Calculated properties

crystal	space group	case	expt.	method	mean atomic volume [Å3/atom]
rocksalt TlCl	-	-	TlCl (Pm-3m): volume = 29.68 Å³/atom (diffraction)	DFT-LDA	29.5
hexagonal VB2	-	under 5 GPa	VB2 (P6/mmm) at ambient pressure: volume = 7.93 Å³/atom (295 K, diffraction)	DFT (PBEsol)	7.5
gamma-CuBr	-	under 0.5 GPa	CuBr (F-43m) at ambient pressure: volume = 23.09 Å³/atom (diffraction)	SevenNet-0 (machine-learned potential)	22.9
Al2LaSb2	P-3m1	-	-	DFT (PBE)	27.6
CuAu-ordered GaAlAs2	P-4m2	-	-	r2SCAN meta-GGA	22.9
hcp Re	P63/mmc	-	volume = 14.71 Å³/atom (diffraction)	revTPSS	14.5
PtS	P42/mmc	under 2.5 GPa	PtS (P42/mmc) at ambient pressure: volume = 18.36 Å³/atom (diffraction)	TPSS	18.6
antifluorite Li2S	-	-	volume = 15.62 Å³/atom (diffraction)	PET-OMAD-S (machine-learned potential)	15.0